First-principles data

| Crystal | Symmetry | Case | Functional | Remark | Result | measured |
|---|---|---|---|---|---|---|
| Li3Ag2HgAt6 | #157 | - | HSE06 | - | volume 39.8 Å³/atom | - |
| Li3SiF7 | Cm | - | HSE06 | - | theoretical band gap 9.42 eV | - |
| Pd2Sn3 | #164 | - | HISS | without LO-TO splitting | highest zone-center phonon frequency 148 cm-1 | - |
| K2TlVSe4 | #121 | uniaxially strained by -1% along [001] | DD-PBE0 | - | theoretical smallest direct gap 2.470 eV | - |
| AgF2H | #194 | - | PET-MAD-S 1.6 (machine-learned potential) | - | elastic constant C44 1.91 GPa; Poisson's ratio (Hill average) 0.466; longitudinal speed of sound in a polycrystal 3.385 km/s; transverse speed of sound in a polycrystal 0.856 km/s; elastic Debye temperature 121.1 K | - |
| MgThI6 | P-31m | - | BEEF-vdW | - | formation energy -1.40 eV/atom | - |
| CuNO3 | R-3c | - | vdW-DF2 | - | elastic Debye temperature 326.4 K | - |
| TiWS2Se2 | P-3m1 | at 6 GPa | rev-vdW-DF2 | - | volume 17.8 Å³/atom | - |
| BaPt2In | #166 | - | LDA | - | formation energy -0.64 eV/atom | - |
| ordered AgIn0.5Ga0.5S0.5Se1.5 | #1 | - | PBEsol | - | lowest optical phonon at the zone centre (negative if imaginary) 23.03 cm⁻¹ | - |
| Ti2Mn3Fe | #166 | - | r2SCAN | doubtful; without LO-TO splitting | highest zone-center phonon frequency 398 cm-1 | - |
| NiAu3 | P4/mmm | - | MACE-MPA-0 (machine-learned potential) | without LO-TO splitting | highest zone-center phonon frequency 181 cm-1 | - |
| LuBiO4 | #15 | - | BEEF-vdW | - | formation energy -2.04 eV/atom | - |
| rhombohedral antimony tritelluride | - | - | MACE-MPA-0+D3(BJ) (machine-learned potential) | without LO-TO splitting | highest zone-center phonon frequency 174 cm-1 | highest zone-centre phonon 165 cm⁻¹ (rhombohedral, Raman spectroscopy) |
| MgHfBi | #129 | - | vdW-DF2 | - | volume 25.9 Å³/atom | - |
| ordered W0.5Mo0.5O2 | #65 | uniaxially strained by -0.75% along [001] | HSE06 | - | density of states within about 0.2 eV of the Fermi level 0.234 states/eV per atom | - |
| chalcopyrite magnesium silicon phosphide | - | uniaxially strained by -1% along [110] | r²SCAN+D3(BJ) | - | theoretical smallest direct gap 1.661 eV | unstrained MgSiP2 (chalcopyrite, I-42d): band gap 2.34 eV (UV-vis-NIR transmittance) |
| 1T-tin(IV) selenide | - | strained +3.38% in shear between [11-20] and [0001] | LDA | - | lowest optical phonon at the zone centre (negative if imaginary) 125.1 cm⁻¹ | - |
| In2Ga3AsBi4 | #160 | - | r²SCAN+SOC | - | volume 33.0 Å³/atom | - |
| ordered Sc0.25Ga0.5Al0.25N | #25 | uniaxially strained by +3% along [100] | SevenNet-l3i5 (machine-learned potential) | - | volume 12.3 Å³/atom | - |
| Ba4CuZn | #123 | lattice parameters set to Ba4AgZn values | r2SCAN | - | resistivity times mean free path, ρλ (along c) 27.34 10⁻¹⁶ Ω m² | - |
| ordered Na2CuP0.5Sb0.5 | #38 | - | LDA | - | hole mass (harmonic mean over directions) 0.459 m_e | - |
| GeSi5C5Sn | #156 | -0.8% (0001) biaxial strain | r2SCAN | - | strain normal to the (0001) plane 0.280 % | - |
| ordered Ba0.25Sr0.75NiSi | #107 | +2.25% (100) biaxial strain | PET-OMAD-S (machine-learned potential) | - | lowest optical phonon at the zone centre (negative if imaginary) 37.29 cm⁻¹ | - |
| Ta2Hf2Ru | #139 | - | r²SCAN-L | - | density of states within about 0.2 eV of the Fermi level 1.130 states/eV per atom | - |
| Ba2WO5 | Pnma | +3% uniaxial strain along [001] | HSE06 | - | theoretical smallest direct gap 4.313 eV | unstrained Ba2WO5 (Pnma): band gap 3.9 eV (powder, UV-vis diffuse reflectance) |
| β-germanium(IV) nitride | - | - | r²SCANh | - | volume 12.2 Å³/atom | - |
| ordered Na0.5K0.5CdAs | #99 | - | PET-OMAD-S (machine-learned potential) | - | bulk modulus 28 GPa | - |
| actinium(III) oxide (Ac2O3) | #164 | at 16 GPa | r2SCAN | without LO-TO splitting | highest zone-center phonon frequency 456 cm-1 | - |
| KNa2Au3BiSb | #160 | - | PET-OMat-S+D3(BJ) (machine-learned potential) | - | shear modulus (Hill average) 12.58 GPa; Young's modulus (Hill average) 33.32 GPa; elastic constant C11 46.64 GPa; elastic constant C12 28.98 GPa; elastic constant C13 21.89 GPa; elastic constant C33 46.91 GPa | - |
| TiTaCo2Ge2 | #99 | - | PBEsol | - | density of states within about 0.2 eV of the Fermi level 0.549 states/eV per atom; shear modulus (Hill average) 97.03 GPa; Young's modulus (Hill average) 250.2 GPa; elastic constant C11 289.4 GPa; elastic constant C12 154.9 GPa; elastic constant C13 127.7 GPa | - |
| Hf3Rh2Cu | #123 | - | PBEsol | - | density of states within about 0.4 eV of the Fermi level 0.754 states/eV per atom | - |